Calculated properties

Compound, Symmetry, System, experiment, Functional, Remark, Result
CuGaI4, I-4, +2.25% biaxial strain in the (001) plane, unstrained CuGaI4 (I-4): volume = 35.91 Å³/atom (diffraction), DFT (PBE), -, volume 43.1 Å³/atom
1T-PdTe2, -, -1% biaxial strain in the (0001) plane, -, DFT (PBEsol), without LO-TO splitting, top optical phonon 188 cm-1